Computed values

## La₂Pt₄ZnAg₃ [C222, orthorhombic], -1% equibiaxial strain in (100)
rev-vdW-DF2 results
calculated band gap: 0.00 eV

## Ga₂InNSbAs [Cm, monoclinic]
DFT-PBEsol results
calculated band gap: 0.00 eV

## Al2O3 [R3m], -1.2% biaxial strain in the (10-10) plane
DFT-HSE06 results
calculated band gap: 6.15 eV
lab value: unstrained Al2O3 (R-3c): band gap 8.8 eV

## α-AuO₂F₆, 1 GPa
B3LYP results
calculated band gap: 2.41 eV

## MgSc₂C [R3̄m, rhombohedral]
MS2 results
calculated band gap: 0.00 eV

## SrO2 [Pna21]
MN12-SX results
calculated band gap: 5.82 eV

## Cs₂HfCl₄Br₂ [C2/m, monoclinic], +1% equibiaxial strain in (100)
DFT-HSE06 results
calculated band gap: 4.97 eV

## V₃Mo₂Pd [P4/mmm, tetragonal]
revTPSS results
calculated band gap: 0.00 eV